When strontium hafnate (#63) is calculated with r²SCAN+D3(BJ)-ATM, the theoretical widest gap near the Fermi level is 4.601 eV and the theoretical gap between filled and empty levels is 4.601 eV. Experiment gives SrHfO3 (cubic perovskite, Pm-3m) a band gap of 6.1 eV. We ran DFT (PBEsol) on Mg substituting for Ca in CaWO4 (I41/a) (25% Mg) and found that its theoretical widest gap near the Fermi level is 3.828 eV and its theoretical gap between filled and empty levels is 3.828 eV. When Sc6GaN7 (I4/mmm) is calculated with hybrid DFT (HSE06), the theoretical widest gap near the Fermi level is 1.065 eV and the theoretical gap between filled and empty levels is 1.065 eV. We ran HSE06+D3(BJ) on a substitutional I impurity at the Se site (site 3 of 3) in W<sub>2</sub>Se<sub>3</sub>Te (#187) (1 in every 18 substituted) and found that its theoretical widest gap near the Fermi level is 0.648 eV and its theoretical gap between filled and empty levels is 0.000 eV. When a substitutional Mg impurity at the Al site (site 2 of 2) in SrAl<sub>2</sub>Te<sub>4</sub> (strontium aluminum telluride) (#125) (1 in every 8 substituted) is calculated with DFT (r2SCAN), the theoretical widest gap near the Fermi level is 2.075 eV and the theoretical gap between filled and empty levels is 0.000 eV. We ran hybrid DFT (HSE06) on Ag2CdSiSe4 (I-42m) and found that its theoretical widest gap near the Fermi level is 1.384 eV and its theoretical gap between filled and empty levels is 1.384 eV. We ran hybrid DFT (HSE06) on a substitutional Cd impurity at the In site in MgAg<sub>2</sub>InF<sub>7</sub> weberite (1 in every 4 substituted) and found that its theoretical widest gap near the Fermi level is 3.010 eV, its theoretical gap between filled and empty levels is 0.073 eV, its net spin moment of the cell is 1 μB and its largest spin moment on one atom is 0.499 μB. We ran hybrid DFT (HSE06) on a substitutional B impurity at the C site in GeSiCSn (#24) (1 in every 8 substituted) and found that its theoretical widest gap near the Fermi level is 0.315 eV and its theoretical gap between filled and empty levels is 0.000 eV. We ran hybrid DFT (HSE06) on a substitutional S impurity at the Cl site in a sheet of MnSn<sub>2</sub>O<sub>2</sub>Cl<sub>2</sub> (1 in every 10 substituted) (remark: not the ground state; doubtful: the step to a band edge, which was taken from another method's bands, may not hold here) and found that its theoretical widest gap near the Fermi level is 2.198 eV. When Ga5Al3P5As3 (P1) is calculated with hybrid DFT (HSE06), the theoretical widest gap near the Fermi level is 1.193 eV and the theoretical gap between filled and empty levels is 1.193 eV. When P substituting for O (next to 1 Ni and 2 W) in NiWO4 (P2/c) (1 in 16) is calculated with HISS (remark: not the ground state; doubtful), the theoretical widest gap near the Fermi level is 1.916 eV. In experiments on undoped NiWO4 (monoclinic wolframite, P2/c), the band gap is 3.0 eV (powder, 300 K, optical absorption). We ran AM05 on ScIn<sub>2</sub>Ga<sub>2</sub>N<sub>5</sub> (scandium indium gallium nitride) (#8) and found that its theoretical widest gap near the Fermi level is 1.151 eV and its theoretical gap between filled and empty levels is 1.151 eV. When Te substituting for I (site 3 of 6) in MgI2 (P3m1) (1 in 24) is calculated with TPSSh, the theoretical widest gap near the Fermi level is 3.064 eV, the theoretical gap between filled and empty levels is 0.000 eV, the net spin moment of the cell is 1 μB and the largest spin moment on one atom is 0.489 μB. We ran RS-DDH on a substitutional Sc impurity at the Nb site in cubic pyrochlore calcium pyroniobate (1 in every 8 substituted) (remark: doubtful: the moment doesn't fit the electron count, so bands are partly filled on this k-mesh) and found that its theoretical widest gap near the Fermi level is 3.391 eV, its theoretical gap between filled and empty levels is 0.000 eV, its net spin moment of the cell is 1 μB and its largest spin moment on one atom is 0.455 μB. In experiments on undoped Ca2Nb2O7 (phase not stated), the band gap is 4.3 eV (powder). When a substitutional vanadium impurity at the Nb site in K<sub>3</sub>Ta<sub>2</sub>NbO<sub>9</sub> (potassium tantalum niobium oxide) (#65) (1 in every 4 substituted) is calculated with DFT (r2SCAN), the theoretical widest gap near the Fermi level is 1.615 eV and the theoretical gap between filled and empty levels is 1.615 eV. We ran HISS on BaLaAlS<sub>4</sub> (barium lanthanum aluminum sulfide) (#11) and found that its theoretical widest gap near the Fermi level is 3.046 eV and its theoretical gap between filled and empty levels is 3.046 eV. When Sr2SnO4 (Pbam) is calculated with HISS, the theoretical widest gap near the Fermi level is 4.981 eV and the theoretical gap between filled and empty levels is 4.981 eV. Measurements on Sr2SnO4 (Cmce) find an optical gap of 4.6 eV (roughly, at an unstated temperature, by optical absorption). When a substitutional Sb impurity at the Ge site (site 1 of 2) in CdSnGe<sub>2</sub>O<sub>7</sub> (#74) (1 in every 8 substituted) is calculated with SOGGA11, the theoretical widest gap near the Fermi level is 1.200 eV and the theoretical gap between filled and empty levels is 0.000 eV. When In5Ga3P8 (P1) is calculated with hybrid DFT (HSE06), the theoretical widest gap near the Fermi level is 1.677 eV and the theoretical gap between filled and empty levels is 1.677 eV. We ran hybrid DFT (HSE06) on O substituting for F in KSnF3 (R-3) (16.7% O) and found that its theoretical widest gap near the Fermi level is 2.187 eV, its theoretical gap between filled and empty levels is 1.642 eV and its net spin moment of the cell is 1 μB. We ran hybrid DFT (HSE06) on a substitutional O impurity at the F site (site 2 of 5) in K<sub>2</sub>HTiF<sub>7</sub> (#11) (1 in every 28 substituted) and found that its theoretical widest gap near the Fermi level is 3.756 eV, its theoretical gap between filled and empty levels is 3.756 eV and its net spin moment of the cell is 1 μB. When cubic perovskite cesium cadmium chloride is calculated with DFT (LDA), the theoretical widest gap near the Fermi level is 1.435 eV and the theoretical gap between filled and empty levels is 1.435 eV. Experimentally, CsCdCl3 (P63/mmc) has an optical gap of 4.75 eV (optical absorption). We ran DFT (PBEsol) on Ge substituting for Al in ScAlN2 (Pmc21) (1 in 8) (remark: doubtful: the moment doesn't fit the electron count, so bands are partly filled on this k-mesh) and found that its theoretical widest gap near the Fermi level is 1.829 eV and its theoretical gap between filled and empty levels is 0.000 eV. When a substitutional vanadium impurity at the Ti site in Ag<sub>3</sub>TiF<sub>7</sub> (silver titanium fluoride) (#160) (1 in every 4 substituted) is calculated with hybrid DFT (HSE06) (remark: doubtful), the theoretical widest gap near the Fermi level is 1.748 eV.